PdNiSi2 [P21/m], neutral Ni vacancy, 32-atom cell by PBE -> mean outward shift of the defect site's first shell of neighbours -0.097 Å, largest shift of a host atom 0.215 Å
ordered Cs0.5Na1.5O [C2/m] by MACE-MPA-0 (machine-learned potential) -> volume 20.8 Å³ per atom
K5RbS6 [Amm2], neutral O interstitial, 36-atom cell, from the pure elements by r2SCAN (remark: doubtful: it includes the strain energy of another functional's geometry) -> defect formation energy -1.42 eV
Sr2HfSiO6 [Fm-3m], (110) surface, 10.9 Å film by PBEsol -> surface energy 2.43 J/m²
La2B3C [Amm2] by PBEsol -> volume 17.8 Å³ per atom
NbSSe [P3m1], sheet, 3 layers by PBE+D3(BJ) -> calculated band gap 0.00 eV
orthorhombic dinickel silicide (100), 10.0 Å film by PBE -> surface energy 1.76 J/m²
IrCo4 [C2/m] by PBE -> net moment 1.35 μB per atom
zirconium titanium nitride ZrTi2N3 [Immm] by PET-OMAD-S (machine-learned potential) -> energy of formation -1.92 eV per atom
bismuth monophosphide (11-20) [R3m], 6.1 Å film by PBEsol -> surface energy 0.63 J/m²
gallium aluminum arsenide GaAl2As3, (100) film, about 8 Å thick ({110} on the underlying cubic axes), with P for the outermost As by HSE06@PBE -> calculated band gap 1.93 eV
ordered Zr2In0.5Ga0.5 [P-6m2] by PBE -> volume 21.2 Å³ per atom
hafnium niobium aluminum carbide HfNbAlC [P-3m1], (11-20) slab, 6.4 Å film by PBE -> work function 3.36 eV
ordered Ga0.2Al0.8As (010) [Cm], 4.0 Å film by PBEsol -> ionization potential 5.58 eV
Sn2S3Se [Pm], sheet, 2 layers by PBE+D3(BJ) -> cleavage energy 0.34 J/m²
magnesium telluride (001) [Fm-3m], 9.0 Å film by TPSS (remark: doubtful: it includes the strain energy of another functional's geometry) -> surface energy 0.29 J/m²
Hf2MnCo [P4/mmm], (110) surface, 6.6 Å film by LDA (remark: doubtful) -> density of states within about 0.2 eV of the Fermi level 1.574 states/eV per atom
wurtzite cadmium(II) telluride (11-20), 9.3 Å film by PBE -> surface energy 0.17 J/m²
Al3PN2 (110) [Cmc21], 15.1 Å film by PBE0@PBE -> ionization potential 6.63 eV
L10 PtCo by PBEsol -> volume 12.9 Å³ per atom [measured: volume = 13.34 Å³/atom (diffraction)]
Bi3GaO6 [R3] by PBE (remark: doubtful) -> hole mass (harmonic mean over directions) 1.130 m_e
Co2W2BP [Pmn21] by PBEsol -> density of states within about 0.4 eV of the Fermi level 0.618 states/eV per atom
PtCoGeSi (100) [P21], 9.6 Å film by r2SCAN -> density of states within about 0.2 eV of the Fermi level 0.524 states/eV per atom
rock salt sodium hydride (001), 7.2 Å film by WC -> ionization potential 4.11 eV
lead tin telluride Pb4SnTe5 [R-3m], (11-20) slab, 4.5 Å film by HSE06 -> calculated band gap 1.55 eV [measured: Pb0.8Sn0.2Te (alloy, Fm-3m): band gap = 0.21 eV (300 K, p-type, near-surface region, from extrapolation of capacitance curve, electrolyte capacitance-voltage)]
zinc indium aluminum oxide ZnInAlO4 [Imma] by PBE+D3(BJ) (remark: doubtful) -> hole mass (harmonic mean over directions) 1.335 m_e
ordered NbW0.5Mo0.5 [Cmmm] by PBEsol -> volume 16.4 Å³ per atom
MoSeTe [P-6m2], neutral V_Se, 24-atom cell by rev-vdW-DF2 -> mean outward shift of the defect site's first shell of neighbours -0.023 Å, largest shift of a host atom 0.039 Å
β-GaSe [P63/mmc], sheet, 1 layer by PBE+D3(BJ) -> energy of formation -0.50 eV per atom
BiSbSTe2, Pb_Bi in a sheet, 1 in 4 by HSE06 (remark: doubtful) -> work function 5.42 eV
W2Mo2S5Se3, I substituting for Se (site 2 of 3) in a sheet, 16.7% I by LAK (remark: doubtful) -> ionization potential 4.28 eV
4Hb-TaSe2 [P63/mmc], sheet, 2 layers by PBE+D3(BJ) (remark: doubtful) -> cleavage energy 0.65 J/m²